First-principles data

Mg2CdZnO4 (C2/m) by HSE06@PBE -> computed energy band gap 3.5 eV
CSi7 (P-43m) by DFT (LDA) -> computed energy band gap 0.0 eV
Na3ClI2 (P-3m1), (0001) biaxial strain, ε_∥ = +3%, ε_⊥ = 0 by GW (G₀W₀@LDA) -> computed energy band gap 5.2 eV
TiTaC2 (R-3m), on the lattice of ScTaC2 by DFT-PBEsol -> computed energy band gap 0.0 eV
Cs2SnBr3I3 (R3m), (11-20) biaxial strain, ε_∥ = +2%, ε_⊥ = 0 by DFT (LDA) -> computed energy band gap 0.5 eV; vs measured: unstrained Cs2SnBr3I3 (cubic, Fm-3m): band gap = 1.43 eV
MoCSi (I4mm), biaxial ε_∥ = +3%, (001) plane by DFT-r2SCAN -> computed energy band gap 0.0 eV
Al8AsP3Sb4 (R3m), ε_[11-20] = +3%, uniaxial by revPBE -> computed energy band gap 0.3 eV
Y3In5N8 (Cmm2) by HSE03 -> computed energy band gap 1.9 eV
In2GaAlN4 (P3m1), +1.6% biaxial strain in the (0001) plane by WC -> computed energy band gap 0.5 eV
CdZn3O4 (P3m1) by GW (G₀W₀@PBE) -> computed energy band gap 0.8 eV; vs measured: CdZn3O4 (alloy, P63mc): band gap = 2.46 eV (film, near-band-edge luminescence)
ordered Sn0.5Ge0.5O (P4mm) by GW (G₀W₀@PBEsol) -> computed energy band gap 1.2 eV
ordered Ga0.2Al0.8As (R3m) by DFT-HSE06 -> computed energy band gap 2.0 eV